Compound & Space group & Theory & Mean atomic volume [Å3/atom] & experiment \\
\hline
anti-Ruddlesden-Popper Sr$_{4}$P$_{2}$O & - & r2SCAN & 26 & - \\
tetragonal BiAlIrRu$_{2}$Ti$_{3}$Na & I$\bar{4}$m2 & PBEsol & 18 & - \\
orthorhombic intermetallic TaNi$_{5}$Be$_{2}$ & Cmmm & r2SCAN & 11 & - \\
As2Se3 & Cc & r2SCAN+D4 & 29 & As2Se3 (P21/c): volume 25.62 Å³/atom (diffraction) \\
tetragonal intermetallic WZnAl$_{2}$ & I4/mmm & r2SCAN & 15 & - \\
cubic Mg$_{26}$LiSe$_{26}$I & F$\bar{4}$3m & PBEsol & 26 & - \\
LiZnBeAlSe4 & Pc & r2SCAN+rVV10 & 21 & - \\
orthorhombic AlSeI & Pnma & r2SCAN+rVV10 & 31 & - \\